DFT results

formula  space group  case  theory  remark  result  lab value
C14H9I  Pnma, No. 62  at 1.5 GPa  rVV10  doubtful  me* 1.40 mₑ  -
CuGa2Te4  P-42m  -  PET-OMAD-S (machine-learned potential)  without LO-TO splitting  maximum zone-center phonon frequency (no LO-TO splitting) 223 1/cm  -
Ti3Zr2SSe9  P3m1, No. 156  -  r2SCAN+D3(BJ)  -  density ρ 5.145 g/cm^3; average nearest-neighbour interatomic distance 2.590 angstrom; lattice constant a 3.634 angstrom; unit cell dimension c 30.16 angstrom; average distance from the Ti site to its 6 nearest neighbors 2.553 angstrom  -
Cd2Sn2ZnSe5  R3m  at 4.5 GPa  r2SCAN  -  DOS within ~0.2 eV of EF 0.081 states/eV per atom  -
SnGaBr5  Immm, No. 71  -  optB88-vdW  doubtful: it includes the strain energy of another functional's geometry  formation energy from the elements -1.04 eV/atom  -
CsHgNO3Cl2  P63/mmc, No. 194  +1% biaxial strain in the (10-10) plane, other dimensions held  r2SCAN  -  me* 1.08 mₑ  -
Cd6S2SeTe3  Cm  -2% biaxial strain in the (001) plane  MS2  -  reciprocal of the direction-averaged inverse hole effective mass 0.214 mₑ; E(ε) − E(0) 4.778 meV/atom; avg. in-plane stress (+ = tension) -1.109 GPa  -
rutile titanium dioxide  P42/mnm, No. 136  -  vdW-DF-C09  -  volume per atom 10.4 Å³ per atom  volume = 10.41 Å³/atom (diffraction)
KInSe  Cmcm, No. 63  -  HSE06  -  calculated electronic band gap 0.67 eV  -
TiV2AlC2  P63/mmc, No. 194  -  HSE06  -  volume per atom 11.1 Å³ per atom  -
Na2CoF2Cl2  C2/m, No. 12  spins 90° spiral  PBEsol  doubtful: the gap is so narrow that the bands may be crossed or inverted  calculated electronic band gap 0.14 eV  -
Mg2ZnSe2Te  Cmc21, No. 36  -  HSE06  -  calculated minimum direct band gap 3.070 eV; reciprocal of the direction-averaged inverse hole effective mass 0.489 mₑ  -
HfNb2WC3  R3m, No. 160  at 6 GPa  SOGGA11  -  DOS within ~0.2 eV of EF 0.371 states/eV per atom  -
spinel ZnTi2O4  -  -2% biaxial strain in the (111) plane  r2SCAN  -  volume per atom 10.6 Å³ per atom  -
Co2AlSi  Fm-3m, No. 225  spins alternating (111) planes  WC  -  magnetic moment per atom 0.00 μ_B/atom  -
CePt4In  F-43m, No. 216  -2% biaxial strain in the (001) plane  r2SCAN  doubtful: the average over energy may be far from the value at the Fermi level itself, and can even change the other way  DOS within ~0.2 eV of EF 0.734 states/eV per atom  -
TaW6Ru  P4/mmm, No. 123  -  SevenNet-0 (machine-learned potential)  -  volume per atom 16.1 Å³ per atom  -
CaCu2O2  I41/amd, No. 141  -  PBEsol  -  formation energy from the elements -1.45 eV/atom  -
HfNbSe2Te2  Cm  -  r2SCAN+D3(BJ)  -  bulk modulus B 33 GPa  -
anatase hafnium oxide  -  -  PBEsol  without LO-TO splitting  maximum zone-center phonon frequency (no LO-TO splitting) 656 1/cm  HfO2 (monoclinic, P21/c): highest zone-centre phonon = 774 cm⁻¹ (highest Raman-active mode, Raman spectroscopy)
Hf3Co2Li3  P-62m  -  SevenNet-0 (machine-learned potential)  doubtful: it relaxed to a cell whose proportions differ from the given one's by over 8%; without LO-TO splitting  maximum zone-center phonon frequency (no LO-TO splitting) 412 1/cm  -
Cd4HgS4Te  Cm, No. 8  +1.6% biaxial strain in the (001) plane  HSE06  -  calculated electronic band gap 1.06 eV  -
LaZnGa  C2/m  -  r2SCAN  -  DOS within ~0.2 eV of EF 0.394 states/eV per atom; E − E(Imm2) -6.00 meV/atom  -
Pb3O4 (red lead)  Pbam, No. 55  -0.5% uniaxial strain along [100]  SOGGA11  -  me* 0.56 mₑ  -